| crystal | space group | experiment | functional | volume per atom [Å³ per atom] |
|---|---|---|---|---|
| Ti4Re3Ru | Im-3m | - | PBE | 15 |
| NaZn$_{2}$(BO$_{3}$)Cl$_{2}$ | R32 | - | r2SCAN+rVV10 | 19 |
| thallium(III) phosphate (TlPO$_{4}$) | I$\bar{4}$ | TlPO4 (Cmcm): volume = 12.73 Å³/atom (diffraction) | r2SCAN | 16 |
| Rb$_{2}$Nb$_{2}$O$_{5}$S | P4mm | - | r2SCAN+rVV10 | 18 |
| Mn$_{2}$Ni$_{2}$Be | P4/mmm | - | r2SCAN+rVV10 | 11 |
| RbFeCl4 | Amm2 | RbFeCl4 (Pnma): volume = 31.08 Å³/atom (293 K, diffraction) | r2SCAN+U+rVV10 | 28 |
| CaTc2 | P63/mmc | - | r2SCAN | 18 |
| RbCo$_{2}$F$_{7}$ | P2/c | - | r2SCAN+U | 14 |